Q: What does r2SCAN+rVV10 give for cubic AlGaAgNi (F-43m, No. 216) (constrained to the NiCuGaAl lattice)?
A: The density of states within about 0.2 eV of the Fermi level is 0.204 states/eV per atom, the mean Fermi velocity is 11.68 10⁵ m/s and the largest spin moment on one atom is 0.000 μB.

Task: estimate the revTPSS result for trigonal niobium hemicarbide (P-3m1, No. 164) (remark: doubtful).
Answer: mean Fermi velocity 2.771 10⁵ m/s

When CO (P213) is measured, the highest zone-centre phonon is 2139 cm⁻¹ (Raman scattering).
Task: estimate the rVV10 result for cubic carbon monoxide (P213, No. 198) (remark: without LO-TO splitting).
Answer: highest zone-center phonon frequency 2107 cm-1

As measured, Sc2Se3 (Fddd) has a band gap of 2.13 eV.
Task: estimate the PBEsol0 result for monoclinic scandium sesquiselenide (C2/c, No. 15).
Answer: calculated smallest direct gap 2.298 eV